Simulation summary

Task: estimate the MACE-MPA-0 (machine-learned potential) result for C substituting for N in Ga2NP [P-4m2] (1 in 8).
Answer: substitution energy 1.58 eV

Q: What does PET-MAD-S 1.6 (machine-learned potential) give for a neutral In-on-Y antisite defect (InY) in YScInN₃ [No. 156] (24 atoms per supercell, pure elements as reference)?
A: The formation energy is 4.03 eV.

Q: What does r2SCAN give for the (111) surface of fluorite-type CoSi2 [Fm-3m] (6.2 Å film)?
A: The surface energy is 1.61 J/m2.

Q: What does PBE0 give for TiSi3C4 [R3m]?
A: The computed widest gap near the Fermi level is 2.644 eV and the computed gap between filled and empty levels is 2.644 eV.

Q: What does vdW-DF2 give for Ba₂CaWO₆ [No. 87]?
A: The volume is 16.0 Å³/atom.
Experiment gives it a volume of 14.76 Å³/atom (diffraction).

Task: estimate the PBE result for a neutral Mo-on-Si antisite defect (MoSi) in MoSi₂ [No. 69] ((110) biaxial strain ε = +0.75%, 27-atom cell, Si-rich limit).
Answer: formation energy 5.06 eV

Task: estimate the PBEsol result for In2Al3As4P [Imm2].
Answer: mean distance from As to its 4 nearest neighbours 2.535 Å

Q: What does revPBE give for zinc-blende BP(1 1 0) surface [No. 216] (film thickness 8.0 Å)?
A: The surface energy is 1.86 J/m2.

Task: estimate the PBE0@PBE result for SrMgF₄(0 1 0) surface [No. 36] (film thickness 7.4 Å).
Answer: computed band gap 9.21 eV

Task: estimate the PBEsol result for PbSi₂Ge₃(0 1 0) surface [No. 44] (film thickness 6.1 Å).
Answer: surface energy 0.98 J/m2

Task: estimate the PBE+D3(BJ) result for a sheet of Sb2SSeTe [R3m] (2 layers) (remark: doubtful).
Answer: electron affinity 4.49 eV

Task: estimate the PBEsol result for NiCoS₂(101̄0) surface [No. 164] (film thickness 5.8 Å).
Answer: mean distance to the nearest neighbour 2.225 Å, distance between the film's outermost nuclei 4.617 Å and shortest distance between two atoms 2.180 Å

Task: estimate the PBEsol result for Al₃As₂PO₁₂ [No. 5] (remark: doubtful).
Answer: hole mass (harmonic mean over directions) 8.120 m_e

Task: estimate the PBE+U result for Na₂MnCl₄(0 1 0) surface [No. 55] (film thickness 12.0 Å).
Answer: magnetic moment 0.71 μB/atom

Q: What does PBE0@PBE give for a sheet of PbSnBr4 [C2/m] (1 layer)?
A: The computed band gap is 3.81 eV.

Q: What does PBEsol give for Hg₃SeTe₂ [No. 156]?
A: The volume is 32.8 Å³/atom.

Q: What does r2SCAN give for a neutral Mg-on-Si antisite defect (MgSi) in Mg₂GeSiO₆ [No. 146] (40 atoms per supercell, pure elements as reference) (remark: doubtful: it includes the strain energy of another functional's geometry)?
A: The formation energy is 5.78 eV.

Task: estimate the PBEsol result for a Cd atom occupying an In lattice site (CdIn) (site 2 of 4) in In₄Ga₃AlN₈ [No. 8] (substituted fraction x = 1/8) (remark: doubtful).
Answer: net spin moment of the cell 0.165 μB and largest spin moment on one atom 0.051 μB

Task: estimate the SevenNet-0+D3(BJ) (machine-learned potential) result for trigonal Te(0001) surface (film thickness 21.8 Å) (remark: doubtful).
Answer: surface energy 0.37 J/m2

Task: estimate the PBE result for rock-salt InAs(0 0 1) surface (film thickness 11.5 Å).
Answer: surface energy 0.25 J/m2
Experimentally, InAs (F-43m) has a surface energy of 0.43 J/m² (single crystal, (110) face, indentation).

Task: estimate the r²SCANh result for β-Ga2O3 [C2/m].
Answer: computed band gap 3.87 eV
In the lab, it shows a band gap of 4.85 eV (300 K).

Task: estimate the optB88-vdW result for a sheet of La₂PI₂ [No. 164] (3-layer-thick film).
Answer: computed band gap 0.00 eV

Q: What does PBEsol give for a Cd atom occupying an In lattice site (CdIn) in InGaO₃ [No. 161] (25% Cd substitution)?
A: The net spin moment of the cell is 0.998 μB and the largest spin moment on one atom is 0.130 μB.

Task: estimate the PBEsol result for a vanadium atom occupying a W lattice site in WMoGe₂Si₂ [No. 99] (substituted fraction x = 1/4).
Answer: density of states within about 0.4 eV of the Fermi level 0.233 states/eV per atom

Task: estimate the PBE result for a neutral O vacancy (site 3 of 4) in CaGa4O7 [C2/c] (24-atom cell).
Answer: largest shift of a host atom 0.277 Å

Q: What does PBEsol give for rock-salt MgO(1 1 0) surface (film thickness 19.3 Å)?
A: The ionization potential is 4.68 eV.
Measurements on MgO (Fm-3m) find an ionisation energy of 9.1 eV (UPS).

Q: What does PBE give for D022 TaAl₃(1 0 0) surface [No. 139] (film thickness 5.8 Å)?
A: The mean distance to the nearest neighbour is 2.723 Å, the distance between the film's outermost nuclei is 3.910 Å and the shortest distance between two atoms is 2.685 Å.

Q: What does WC give for TiTaGe₂Si₂(1 0 0) surface [No. 5] (film thickness 4.3 Å)?
A: The density of states within about 0.2 eV of the Fermi level is 0.434 states/eV per atom.

Q: What does PBEsol give for a neutral H interstitial in C49 TiSi2 [Cmcm] (30-atom cell)?
A: The density of states within about 0.4 eV of the Fermi level is 0.301 states/eV per atom.

Q: What does PBE+D3(BJ) give for a sheet of Mo₃S₄SeTe [No. 8] (2-layer-thick film) (remark: doubtful)?
A: The electron effective mass is 0.66 m_e.

Task: estimate the PBEsol result for CdHgZn₆Se₈ [No. 8] (remark: doubtful: it includes the strain energy of another functional's geometry).
Answer: formation energy -0.56 eV/atom

Q: What does SevenNet-l3i5 (machine-learned potential) give for LiIr(112̄0) surface [No. 187] (film thickness 6.6 Å)?
A: The surface energy is 2.02 J/m2.